Calculated properties

compound, space group, case, experimental value, method, volume [Å³/atom]
cubic dilithium oxide, "Fm-3m, no. 225", at 4 GPa, Li2O (Fm-3m) at ambient pressure: volume 8.22 Å³/atom (diffraction), rigid-ion Morse (force field), 8.0
trigonal GeSi5, "P3m1, no. 156", -, -, MS2, 20.5
A7 elemental antimony, -, +1.5% biaxial strain in the (0001) plane, unstrained Sb (R-3m): volume 30.14 Å³/atom (diffraction), DFT (LDA), 29.3
orthorhombic PdNiS2, "Pmm2, no. 25", -, -, PET-OMat-S (machine-learned potential), 17.5
VTaO4, P-4m2, at 4.5 GPa, -, PET-OMat-S (machine-learned potential), 10.1
hexagonal WNBr, "P-6m2, no. 187", -, -, DFT (LDA), 14.0
rhombohedral Si7C6Ge, "R3m, no. 160", at 6 GPa, -, GFN1-xTB (tight binding), 12.4
rhombohedral lithium bismuthate, "R-3, no. 148", -, -, revPBE, 13.7
tetragonal hafnium(IV) oxide, -, at 10 GPa, HfO2 (P21/c) at ambient pressure: volume 11.53 Å³/atom (diffraction), DFT (PBEsol), 10.4
double perovskite Dy2NiRuO6, -, -, -, PBE+U, 11.5
monoclinic IrBi2, "P21/c, no. 14", -, -, DFT (PBE), 26.1
monoclinic BiNbCl8, "C2/m, no. 12", -, -, PBE+D3(BJ), 27.7
rhombohedral KLiNb2O6, "R3, no. 146", -, -, MACE-MPA-0+D3(BJ) (machine-learned potential), 12.7
monoclinic Pb3Hg2Te5, "C2/m, no. 12", -1.2% biaxial strain in the (100) plane, -, DFT (PBEsol), 30.4
orthorhombic CdZn5O6, "Pmm2, no. 25", +1.6% biaxial strain in the (001) plane, -, DFT (PBE), 13.1
cubic Mg3Pd3As4, "P-43m, no. 215", -0.8% uniaxial strain along [111], -, MACE-MPA-0 (machine-learned potential), 21.5
hexagonal TiMoS2Se2, "P-6m2, no. 187", -, -, GFN1-xTB (tight binding), 18.6
rhombohedral MgZnO2, "R-3m, no. 166", -, -, DFT (r2SCAN), 9.5
monoclinic Co3Ni2Si10, "C2/m, no. 12", -2% uniaxial strain along [100], -, DFT (LDA), 12.2
trigonal Ga2AlN2P, "P3m1, no. 156", -1.5% biaxial strain in the (0001) plane, -, DFT (PBE), 13.8
tetragonal aluminium antimonide, "P4/mmm, no. 123", -, AlSb (F-43m): volume 28.86 Å³/atom (diffraction), CHGNet 0.3.0 (machine-learned potential), 22.8
rhombohedral AuGaTe2, "R-3m, no. 166", -, -, DFT (PBE), 24.9
cubic Ti2MoPt, "Fm-3m, no. 225", -, -, DFT (PBEsol), 15.0
hexagonal In6GeS, "P-6m2, no. 187", -, -, DFT (PBEsol), 29.4